Computed values

Within HSE06 hybrid DFT, the (11-20) surface of CdS (R3m) (4.1 Å film) is found to have a calculated band gap of 3.19 eV. As measured, bulk CdS (P63mc) has a band gap of 2.45 eV (298 K).

the PdBaAs(112̄0) surface (P6̄m2, hexagonal) (8.6 Å film) was studied in PBEsol+DMFT, where its calculated band gap equals 0.00 eV.

Within r²SCAN-L, the Ag₂NaCl₃(110) surface (I4/mmm, tetragonal) (11.0 Å film) is found to have a calculated band gap of 2.06 eV.

Within HISS, the ZnCo₂Y(112̄0) surface (R3m, rhombohedral) (6.0 Å film) is found to have a calculated band gap of 0.00 eV.

the CdAg₂SiSe₂Te₂(110) surface (Fmm2, orthorhombic) (12.1 Å film) was studied in DFT-LDA (remark: doubtful: the cells may differ in a second way, such as a distortion that only some of them made, so their differences needn't come from the stated change), where its calculated band gap equals 0.89 eV.

Within HSE06 hybrid DFT, Cu₂YAs₂ (P3̄m1, trigonal) is found to have a calculated band gap of 0.00 eV.

Within DFT (PBEsol), the Nb₅Te₄(101) surface (I4/m, tetragonal) (6.8 Å film) is found to have a calculated band gap of 0.00 eV.

the NaCsPH(112̄0) surface (P3m1, trigonal) (15.2 Å film) was studied in HSE06 hybrid DFT, where its calculated band gap equals 1.55 eV.

the AgCa₂(101̄0) surface (P6̄2m, hexagonal) (7.1 Å film) was studied in r2SCAN meta-GGA, where its calculated band gap equals 0.00 eV.

Within HSE12, CdI2-type ZrSe₂ is found to have a calculated band gap of 1.21 eV. Measurements on ZrSe2 (P-3m1) find a band gap of 1.18 eV.

the Li₂RbF₃(100) surface (Immm, orthorhombic) (5.8 Å film) was studied in r2SCAN meta-GGA, where its calculated band gap equals 6.53 eV.

Al₆CoRh₂Ru₃ (Immm, orthorhombic) was studied in HSE03, where its calculated band gap equals 0.00 eV.

the Pd₃Rh₂(0001) surface (R3̄m, rhombohedral) (11.1 Å film) was studied in mBEEF, where its calculated band gap equals 0.00 eV.

InAl₄As₂Sb₃ (Cm, monoclinic) was studied in HSE06 hybrid DFT, where its calculated band gap equals 1.62 eV.

The (11-20) surface of Au2SnSb2 (R-3m) (8.2 Å film) was studied in HSE06 hybrid DFT, where its calculated band gap equals 0.00 eV.

Within HISS, the RhV₄(001) surface (C2/m, monoclinic) (13.1 Å film) is found to have a calculated band gap of 0.00 eV.